PBEsol run on HgZnSiSe2S2 (P-4) finished: hole mass (harmonic mean over directions) = 0.580 m_e
LAK run on bismuth tin oxide (Fd-3m), on the lattice of Bi2Ru2O7 finished: hole mass (harmonic mean over directions) = 3.165 m_e
PBE run on Pb2ZrTiO6 (P4/mmm) finished: hole mass (harmonic mean over directions) = 0.405 m_e
PBE run on Ba3MgP2O (P4/mmm) finished: hole mass (harmonic mean over directions) = 0.380 m_e
PBEsol run on MgZnSSe (P3m1), at 3 GPa finished: hole mass (harmonic mean over directions) = 0.397 m_e
vdW-DF2 run on manganese monotelluride (Cmc2_1), +0.75% uniaxial strain along [010] finished: hole mass (harmonic mean over directions) = 1.392 m_e, largest spin moment on one atom = 4.210 μB [experiment: MnTe (hexagonal, P63/mmc): hole mass = 0.3 m_e (single crystal, 6e+18 carriers per cm³, 100 K, p-type, from thermopower and resistivity); unstrained MnTe (hexagonal NiAs type, P63/mmc): ordered moment = 4.8 μB (for Mn, neutron diffraction)]
PBE run on potassium aluminium molybdate (P-3m1), +2.4% biaxial strain in the (0001) plane, other dimensions held (remark: doubtful) finished: hole mass (harmonic mean over directions) = 3.040 m_e
rev-vdW-DF2 run on Sn2Ge2SeS2Te (Pm), -1.6% uniaxial strain along [001] (remark: doubtful: the k-points may have missed a band edge, or a crossing of bands) finished: hole mass (harmonic mean over directions) = 0.533 m_e
LDA run on lead(II) titanate (Amm2), on the lattice of PbZrO3 finished: hole mass (harmonic mean over directions) = 0.614 m_e
PBEsol run on ordered Hf0.5Zr0.5O2 (Pc), -0.5% biaxial strain in the (001) plane finished: hole mass (harmonic mean over directions) = 1.962 m_e, energy relative to the unstrained cell = 0.938 meV/atom, mean in-plane stress, positive in tension = -2.390 GPa
GFN1-xTB (tight binding) run on tungsten triselenide (P4/ncc), -1% biaxial strain in the (001) plane finished: hole mass (harmonic mean over directions) = 1.152 m_e, energy relative to the unstrained cell = 1.621 meV/atom, mean in-plane stress, positive in tension = -0.968 GPa
LDA run on Al3P2As (P3m1), +2.4% biaxial strain in the (0001) plane finished: hole mass (harmonic mean over directions) = 0.303 m_e, energy relative to the unstrained cell = 13.24 meV/atom, mean in-plane stress, positive in tension = 4.114 GPa